DFT-r2SCAN predicts that rocksalt indium nitride has an enthalpy of formation of 0.07 eV per atom. Experiment gives InN (P63mc) a formation enthalpy of -4.2 kcal/mol (298 K).
GW (G₀W₀@LDA) gives 2H-tungsten diselenide ((0001) in-plane biaxial strain of +0.5%) (remark: doubtful) a calculated band-gap energy of 1.48 eV. Experimentally, unstrained WSe2 (2H, P63/mmc) has a band gap of 1.3 eV (time-resolved ARPES).
PET-MAD-S 1.6 (machine-learned potential) gives LaB6 (lanthanum hexaboride) (space group Pm-3m, no. 221) ((111) in-plane biaxial strain of -2%) an energy difference ΔE with respect to the unstrained lattice of 6.289 meV/atom and an average in-plane stress (tensile positive) of -5.021 GPa.
revTPSS gives TiMo (space group Cmmm) a density of states within about 0.2 eV of the Fermi energy of 1.066 states/eV per atom and a mean magnitude of the group velocity on the Fermi surface of 4.881 10⁵ m/s.
rev-vdW-DF2 predicts that CuGeMg2O4 (space group Cm, no. 8) (+0.75% uniaxial deformation along [001]) has a density of states within about 0.2 eV of the Fermi energy of 0.332 states/eV per atom, an energy difference ΔE with respect to the unstrained lattice of 0.135 meV/atom and a longitudinal stress in uniaxial tension (+) or compression (−) of 0.698 GPa.
DFT-PBEsol gives KNiPS4 (space group P4_2/mnm, no. 136) ((001) in-plane biaxial strain of +2%) a V/N of 26.7 Å³/atom.
DFT-PBE gives Ag (silver) (space group Cmcm, no. 63) a density of states within about 0.2 eV of the Fermi energy of 0.249 states/eV per atom, a mean magnitude of the group velocity on the Fermi surface of 12.90 10⁵ m/s and an E − E_fcc of 99.94 meV/atom.
DFT (LDA) predicts that NaCl-type tin monosulfide has a modulus of rigidity (Hill average) of 37.35 GPa, a modulus of elasticity (Hill average) of 93.78 GPa, an elastic constant C11 of 163.6 GPa, an elastic constant C12 of 14.04 GPa, an elastic constant C44 of 22.54 GPa and an isotropic Poisson ratio (VRH) of 0.255. Experimentally, SnS (Pnma) has a shear modulus of 23.1 GPa (at room temperature, from the speeds of sound, on a sintered polycrystal), a Young's modulus of 39.6 GPa (ultrasonic pulse echo) and a Poisson's ratio of 0.37 (ultrasonic pulse echo).